{"compound": "Zn2GeO4", "space_group": "I-42d", "method": "rigid-ion Morse (force field)", "volume [Å³ per atom]": 12, "measured": "Zn2GeO4 (R-3): volume = 13.41 Å³/atom (diffraction)"}
{"compound": "Al2 Ga1 In1 N4", "space_group": "#82", "system": "+1.5% biaxial strain in the (001) plane", "method": "CHGNet 0.3.0 (machine-learned potential)", "energy relative to the unstrained cell [meV/atom]": 2.545, "mean in-plane stress, positive in tension [GPa]": 2.101}